crystal	space group	system	theory	remark	V/N [Å3/atom]	observed
selenium (Se)	#51	(010) biaxial strain, ε = -0.75%	PET-OMat-S (machine-learned potential)	doubtful: it relaxed to a cell whose proportions differ from the given one's by over 8%	25.4	unstrained Se (P21/c): volume 29.25 Å³/atom (150 K, diffraction)
B₂AsP	#160	-	PBEsol	-	12.6	-
LiMg₇	#187	-	CHGNet 0.3.0 (machine-learned potential)	-	22.5	-
PbSnO₂Te	#107	-	PBE	-	21.1	-
Co₆Cd₄B	#194	-	PBE	-	14.7	-
Sr₄Bi₂O	#139	-	r2SCAN	-	31.7	-
TaSi3C4	P3m1	-0.8% uniaxial strain along [11-20]	PBEsol	-	11.2	-
Cu3Au-type MnPt₃	-	-	MS2	-	14.5	volume 14.80 Å³/atom (diffraction)
cubic Laves phase CaIr₂	-	-	PBEsol	-	17.5	-
pyrite-type palladium diselenide	-	(110) biaxial strain, ε = -1.5%	r2SCAN	-	20.0	unstrained PdSe2 (Pbca): volume 21.20 Å³/atom (diffraction)
Sc₂Zr₂O₇	#227	-	PBEsol	-	11.9	-
tricopper silicide (Cu₃Si)	#187	-	MACE-MPA-0 (machine-learned potential)	-	12.3	-